First-principles data

BaCa6Mg3Sn2Si6O24 (P-3, No. 147) by r²SCAN+rVV10 -> average volume per atom 12.1 Å3/atom
LaNb3O6 (P6_322, No. 182) by HSE -> average volume per atom 13.4 Å3/atom
Hf2GaSb (P2_1, No. 4) by r²SCAN+rVV10 -> average volume per atom 20.5 Å3/atom
NaPrSnSe3 (C2, No. 5) by r²SCAN+rVV10 -> average volume per atom 27.4 Å3/atom
MnTi2O6 (Pnnm, No. 58) by r²SCAN -> average volume per atom 10.0 Å3/atom
Bi2MgTiO6 (P21/c) by HSE -> average volume per atom 12.0 Å3/atom
Li5Cu2Si2 (P-3m1, No. 164) by r²SCAN -> average volume per atom 13.4 Å3/atom
BaCaLa2O2F6 (P4mm, No. 99) by r²SCAN -> average volume per atom 16.3 Å3/atom
NaCaBr5 (Pnma) by HSEsol -> average volume per atom 33.9 Å3/atom
La3SbO3 (Fmmm, No. 69) by r²SCAN -> average volume per atom 24.3 Å3/atom [observed: La3SbO3 (C2/m): volume 22.02 Å³/atom (293 K, diffraction)]
Li2WN2 (R3m, No. 160) by r²SCAN -> average volume per atom 12.0 Å3/atom
Mg13Se7S6 (R-3, No. 148) by GGA-PBEsol -> average volume per atom 18.9 Å3/atom
calcium plumbate (Ca2PbO4) (P-62m, No. 189) by r²SCAN -> average volume per atom 13.5 Å3/atom [observed: Ca2PbO4 (Pbam): volume 13.73 Å³/atom (diffraction)]
Tl4BaS7 (Pmn2_1, No. 31) by r²SCAN -> average volume per atom 28.0 Å3/atom
KNaBa2Mg2Ga2Se8 (P-4) by r²SCAN -> average volume per atom 28.4 Å3/atom
BeAlAsTe (P3m1) by r²SCAN -> average volume per atom 22.9 Å3/atom